Computed values

Co2LiGe [Fm-3m] by r²SCAN → ε_2^inter(3 eV) 9.4, ε_2^inter(5 eV) 5.1
Sc4P3Te [P63/mmc] by r²SCAN → average volume per atom 20 A^3/atom
AcYRb2S4 [P2/m] by r²SCAN+rVV10 → electron effective mass for density of states calculations 0.96 m0, 300 K effective density of conduction-band states N_C 2.4e+19 per cm³, ΔE to next CB 0.06 eV, m_h 1.2 m0, valence band DOS mass 1.6 m0, hole effective density of states (Nv) at 300 K 5e+19 per cm³
Al2ZnAgSr [Imm2] by r²SCAN → unscreened free-electron (Drude) plasma energy 5.64 eV, minimum Drude plasma frequency over polarization directions 5.35 eV, lowest plasmon energy 11.72 eV, plasmonic quality factor −ε_1/ε_2 at 633 nm 0.48, α_s (opaque sample) 36 %, VLT (10 nm film) 32 %
Lu7Pd2Te2 [Imm2] by r²SCAN → ε_2^inter(3 eV) 7.4, ε_2^inter(5 eV) 8.5
NH4SmHP3O10 [P-1] by r²SCAN+rVV10 → average volume per atom 10 A^3/atom [measured: volume 10.75 Å³/atom (diffraction)]
MnFe2(PO4)2·2H2O [P-1] by HSE06 → calculated band gap E_g 4.0 eV
La4SrTe6 [Cmcm] by r²SCAN+rVV10 → E_F-referenced center of mass of the occupied Te 5p partial DOS -3.26 eV
Al2MnCr [P4mm] by r²SCAN → average volume per atom 14 A^3/atom
PuIn2NaBr6 [R3] by r²SCAN+U → 4p-projected electron count per Br site in the occupied bands 5.4, bromine 4p band centre (filled states only, valence band top at zero) -2.12 eV
SnCaSiO5 [C2/c] by r²SCAN shifted to the HSE06 gap → long-wavelength refractive index 1.74, high-frequency relative permittivity 3.04, real refractive index (589 nm) 1.76, Δn (long-wavelength limit) 0.040, birefringence at a wavelength of 589 nm 0.040, Abbe number (ν_d) 58 [measured: refractive index 1.784 (malayaite, at 589 nm, single value given for biaxial mineral)]
Ta2FeSe4 [C2/m] by r²SCAN (remark: metallic, and in good metals electrons carry most of the heat) → K/μ 1.80, longitudinal speed of sound 4.10 km s⁻¹, speed of sound (transverse waves) 2.32 km s⁻¹, mean acoustic wave velocity 2.58 km s⁻¹, Debye temperature (Θ_D) 285 K, κ_L,min 0.67 W m⁻¹ K⁻¹